Computed values

- roquesite (CuInS₂): r²SCAN (remark: without LO-TO splitting) highest phonon wavenumber at q = 0 (without LO–TO splitting) 320 cm-1 [experiment: highest zone-centre phonon = 328 cm⁻¹ (infrared spectroscopy)]
- LaYCu₂O₄ in P3̄m1, conduction electrons: r2SCAN+SOC max. power factor/τ (T = 300 K) 15 ×10¹⁰ W/(m K² s), max. power factor/τ (T = 600 K) 32 ×10¹⁰ W/(m K² s), max. power factor/τ (T = 900 K) 42 ×10¹⁰ W/(m K² s)